DFT results

| crystal | symmetry | functional | theoretical band gap [eV] | observed |
|---|---|---|---|---|
| Sr2OsH6 | Fm-3m | GW (G0W0 from HSE06) | 4.5 | - |
| Ag2InGaTe4 | I-4 | HSE06 | 1.1 | AgGa0.5In0.5Te2 (alloy, I-42d): band gap 1.12 eV (film, 295 K, optical absorption edge) |
| RbTc2O3F3 | Fdd2 | r²SCAN+rVV10 | 1.1 | - |
| AgSbS2 | Fdd2 | HSE06 | 1.0 | AgSbS2 (phase not stated): band gap 1.73 eV |